Calculated properties

AlAuTeSe (Pmm2, no. 25) was studied in optB88-vdW, where its V/N equals 25.9 Å^3/atom.
Within revPBE, cubic barium metatitanate (+1.6% biaxial strain parallel to (001)) is found to have a V/N of 13.5 Å^3/atom. In the lab, unstrained BaTiO3 (Pm-3m) shows a volume of 12.89 Å³/atom (diffraction).
Within PET-OMat-S (machine-learned potential), LiScF4 (R-3m) is found to have a V/N of 11.5 Å^3/atom.
Within SevenNet-0 (machine-learned potential), SrFePt intermetallic (Imma, no. 74) is found to have a V/N of 19.4 Å^3/atom.
Within MEAM (force field), hcp Rh (P63/mmc) (+1% uniaxial strain along [0001]) is found to have a V/N of 13.8 Å^3/atom. Experiment gives unstrained Rh (Fm-3m) a volume of 13.75 Å³/atom (diffraction).
the lutetium ruthenium boride LuRu3B2 (P6/mmm, no. 191) (+3% biaxial strain parallel to (0001)) was studied in DFT (PBEsol), where its V/N equals 13.2 Å^3/atom. Experimentally, unstrained LuRu3B2 (P6/mmm) has a volume of 12.88 Å³/atom (diffraction).
Within SevenNet-l3i5 (machine-learned potential), Hf2Ni (I4/mcm) is found to have a V/N of 17.9 Å^3/atom. Experiment gives Hf2Ni (I4/mcm) a volume of 17.95 Å³/atom (diffraction).
Within SevenNet-0 (machine-learned potential), the titanium cobalt nickel silicide TiCoNiSi6 (P3m1, no. 156) (ε_[1-100] = +1%, uniaxial) is found to have a V/N of 14.2 Å^3/atom.
hexagonal lanthanum trichloride (external pressure of 4 GPa) was studied in PET-OMAD-S (machine-learned potential), where its V/N equals 24.3 Å^3/atom.
NiGaZn2 intermetallic (P4/mmm, no. 123) was studied in PET-OMAD-S (machine-learned potential), where its V/N equals 13.6 Å^3/atom.
PtAs (P63/mmc) was studied in PET-OMat-S (machine-learned potential), where its V/N equals 18.3 Å^3/atom.
C16 NiZr2 (-1.6% biaxial strain parallel to (001)) was studied in DFT (PBE), where its V/N equals 18.2 Å^3/atom. Measurements on unstrained NiZr2 (I4/mcm) find a volume of 18.47 Å³/atom (diffraction).
BiScO2Te (I4mm, no. 107) (-2% biaxial strain parallel to (110)) was studied in DFT (PBEsol), where its V/N equals 17.3 Å^3/atom.
TaZrCN (P4/mmm, no. 123) (ε_[001] = -0.8%, uniaxial) was studied in DFT (PBEsol), where its V/N equals 11.3 Å^3/atom.
AlZr2C MAX phase (P6_3/mmc, no. 194) was studied in DFT (r2SCAN), where its V/N equals 17.4 Å^3/atom.
Within DFT (PBEsol), the scandium gallium nitride ScGaN2 (P-4m2, no. 115) (ε_[100] = +1.5%, uniaxial) is found to have a V/N of 12.9 Å^3/atom.